## tetragonal LiCu<sub>2</sub>PSe<sub>4</sub> (I-42m, #121)
HSE06 results
volume: 21.5 Å³ per atom

## orthorhombic SrScPt<sub>2</sub>Zn (F222, #22)
LDA results
volume: 20.1 Å³ per atom

## trigonal AlSiCN (P3m1, #156), biaxial ε<sub>∥</sub> = -1.2%, (0001) plane
PBEsol results
volume: 10.2 Å³ per atom

## hexagonal ordered Hf<sub>0.75</sub>Zr<sub>0.25</sub>C (P-6m2, #187)
TM results
volume: 12.4 Å³ per atom

## trigonal Sn<sub>2</sub>Ge<sub>3</sub>C (P3m1, #156), biaxial ε<sub>∥</sub> = +1.2%, (10-10) plane
HISS results
volume: 22.2 Å³ per atom

## hexagonal Cu<sub>3</sub>Sn (P6<sub>3</sub>/mmc, #194)
PBEsol results
volume: 13.9 Å³ per atom
observed: Cu3Sn (Cmcm): volume = 14.29 Å³/atom (293 K, diffraction)

## orthorhombic CdSeO<sub>4</sub> (cadmium selenate) (Pmn2<sub>1</sub>, #31)
r2SCAN results
volume: 13.5 Å³ per atom

## HfSnO4 (Cmmm), at 5 GPa
HSE06 results
volume: 12.0 Å³ per atom